Crystal	Space group	Case	Functional	Remark	Result	observed
RbRu(CN)₃	Fm3̄m, cubic	-	r2SCAN+rVV10	-	dS/dΩ of the strongest Raman line within 1800–2800 cm⁻¹ 4517.2 10⁻⁹ per cm and steradian	-
Hf₅Al₃N	P6₃/mcm, hexagonal	-	r2SCAN	-	density ρ 10.33 g/cm³; formation energy ΔEcp relative to the most competing phases 50 meV atom⁻¹; crystal binding energy relative to isolated atoms 6.01 eV per atom; total density of states (TDOS) at EF 0.56 per eV per atom	-
Gd2Mn2Ni5Cu3	R3m	-	PBEsol	-	average current spin polarisation with electron–phonon scattering alone -64 %; maximum spin polarization of the phonon-limited current over all directions 73 %; magnitude of the mean phonon-limited current spin polarization 64 %; electrical resistivity due to phonon scattering at 300 K along the least resistive direction 32.51 μΩ-cm	-
(010) Be₇SiN₆ surface	Pmm2, orthorhombic	-	r2SCAN	may be polar	surface energy 2.98 J/m²	-
CaLaO₂	I4₁/amd, tetragonal	-	r2SCAN	-	width of the transparency window above the lowest plasmon 0.20 eV; width of the energy window where the principal components of Re ε differ in sign 0.00 eV; chroma 72; lightness index L* 73; a* 26; CIE b* 67	-
As₂Se₃	Pnma, orthorhombic	-	r2SCAN+rVV10	-	G-modulus 10 GPa; E 27 GPa	As2Se3 (amorphous): shear modulus = 7 GPa (solid-like (unrelaxed) modulus of the glass); As2Se3 (amorphous, glass): Young's modulus = 18.3 GPa
Cs2PbSi	I41cd	-	r2SCAN	-	K0 12 GPa	-
CaHf₆TiCo₆PtSb₇As	R3m, rhombohedral	-	r2SCAN	-	K0 120 GPa	-
VMn	Pm3̄m, cubic	treated as non-magnetic	r2SCAN	-	density ρ 7.57 g/cm³; crystal binding energy relative to isolated atoms 4.10 eV per atom; total density of states (TDOS) at EF 0.24 per eV per atom	-
Li₃Mg₂Cu₃Ge₂Si	Imm2, orthorhombic	-	r2SCAN+rVV10	-	formation energy -0.23 eV per atom	-
Er₅Hg₂Te₂	Cmce, orthorhombic	-	r2SCAN, from the optical spectrum	-	plasma frequency ωp of the free electrons 1.30 eV	-
FeCoAs2	Pmn21	-	r2SCAN	the magnetic order is undecided	total magnetic moment per atom 0.24 μB/atom	-
Sr3As4	Fdd2	temperature: 300	PET-OMAD, anharmonic (SCPH), on a structure that the potential relaxed and DFT didn't	-	static ω_min in the supercell (SCPH, ML potential, T = 300 K) 34 cm-1; static ω of the softest cell-doubling phonon (T = 300 K, SCPH, ML potential) 34 cm-1; degree of anharmonicity at 300 K with zero-point vibrations included (SCPH, ML potential) 0.23; vibrational free energy at 300 K from SCPH with a machine-learned potential -45.6 meV atom⁻¹; SCPH stabilisation temperature with a machine-learned force field 0.0 K; anharmonicity score at 300 K for classical nuclei from SCPH with an ML potential 0.23	-
HgSnF₆	P1̄, triclinic	carriers: electrons	HSE06 with spin-orbit coupling where it matters	-	CBM effective mass 0.43 m_e	-
h-MgO	-	-	r2SCAN	-	density ρ 3.04 g/cm³; formation energy ΔEcp relative to the most competing phases 62 meV atom⁻¹; crystal binding energy relative to isolated atoms 5.19 eV per atom	MgO (Fm-3m): cohesive energy = 993 kJ/mol; MgO (periclase, Fm-3m): density = 3.6 g/cm³ (specific gravity)
BaHfSe3	Pbca	-	r2SCAN+rVV10	-	formation energy -1.91 eV per atom	-
AgPb2Cu2V3O12	I41/acd	-	r2SCAN+U	the magnetic order is undecided	total magnetic moment per atom 0.10 μB/atom	-
RbCrTiV₂O₈	Cm, monoclinic	-	r2SCAN+U	without scattering by spins	κL along a at 300 K (BTE, r2SCAN+U) 4.06 W/(m K); lattice thermal conductivity along the b axis at 300 K (BTE, r2SCAN+U) 13.23 W/(m K); κL along c at 300 K (r2SCAN+U, phonon BTE) 4.45 W/(m K); lattice thermal conductivity along the most conductive direction at 300 K (BTE, r2SCAN+U) 13.23 W/(m K); orientation-averaged κph at 300 K with all elements monoisotopic (Boltzmann transport, r2SCAN with a Hubbard U correction) 7.29 W/(m K)	-
Ni₃Ge₂	Pmmn, orthorhombic	-	r2SCAN	-	slope of wavenumber versus pressure for the highest mode at the Brillouin zone centre 3.89 cm⁻¹ per GPa; Grüneisen parameter γ of the highest Γ-point mode 2.13; pressure coefficient of the highest-frequency Raman mode 3.89 cm⁻¹ per GPa; minimum Grüneisen parameter of zone-center modes above 50 cm⁻¹ 0.18; hydrostatic bulk modulus 174 GPa; maximum phonon frequency ω_max at the Gamma point (no NAC) 319 cm-1	-
MgAu3	Pm-3m	-	r2SCAN	-	total magnetic moment per atom 0.00 μB/atom	-
WMoO₃	R3c, rhombohedral	-	r2SCAN+U	-	total magnetic moment per atom 0.00 μB/atom	-
γ-CuI	-	-	Meep, on r2SCAN with the gap of HSE06	-	193 nm extinction ratio as a wire-grid polarizer 37.5 dB; wire grid polarizer transmission (193 nm) 29 %	-
(100) K₃TlZn₂Si₂Te₈ surface	P222, orthorhombic	-	r2SCAN	-	surface energy 0.20 J/m²	-
Ti2Mo9Tc	P-3m1	-	r2SCAN	-	density ρ 9.44 g/cm³; formation energy ΔEcp relative to the most competing phases 21 meV atom⁻¹; crystal binding energy relative to isolated atoms 5.67 eV per atom; total density of states (TDOS) at EF 0.52 per eV per atom	-
Ag₂CuCo₃O₆	P3̄m1, trigonal	temperature: 300	r2SCAN+U	-	lattice thermal conductivity along the most conductive direction at 300 K (BTE, r2SCAN+U) 88.19 W/(m K); orientation-averaged κph at 300 K with all elements monoisotopic (Boltzmann transport, r2SCAN with a Hubbard U correction) 69.97 W/(m K); four-phonon scattering fraction for heat-carrying modes at 300 K from the Boltzmann transport equation with r2SCAN+U 8.3 %; mean free path at which the normalized cumulative κph reaches 0.5 at 300 K in r²SCAN+U BTE calculations 82.4 nm; κL along a at 300 K (BTE, r2SCAN+U) 88.19 W/(m K); lattice thermal conductivity along the b axis at 300 K (BTE, r2SCAN+U) 88.19 W/(m K)	-
CdAs2	Aea2	-	r2SCAN+rVV10	-	K0 53 GPa	-
GdZr₂Ni₂RuSb₃	P3m1, trigonal	-	r2SCAN	-	formation energy -0.87 eV per atom	-
In2Al3BiSb4	R3m	(11-20) surface	r2SCAN+rVV10	-	E_vac − E_VBM 4.83 eV	-
protoenstatite (MgSiO₃)	-	-	r2SCAN	-	ε(0) 6.6	MgSiO3 (enstatite, Pbca): static permittivity = 8.23
La5Ni4C4	I-4m2	-	r2SCAN	-	largest atom-resolved magnetic moment 0.12 μ_B; magnetic polarization J 0.00 T; abs(P(EF)) 0.00 %; energetic preference for ferromagnetism over the lowest-lying alternative ordering -14 meV per magnetic atom	-
Ga₆TeSe₄S₄	Pmmn, orthorhombic	-	DD-RSH-CAM with spin-orbit coupling	-	calculated energy by which the lowest direct gap exceeds the band gap with the DD-RSH-CAM functional 0.15 eV	-
YTiO₃	P1̄, triclinic	-	r2SCAN+U	-	calculated band-gap energy 1.23 eV	YTiO3 (Pnma): band gap = 0.6 eV (single crystal, 4 K, absorption onset)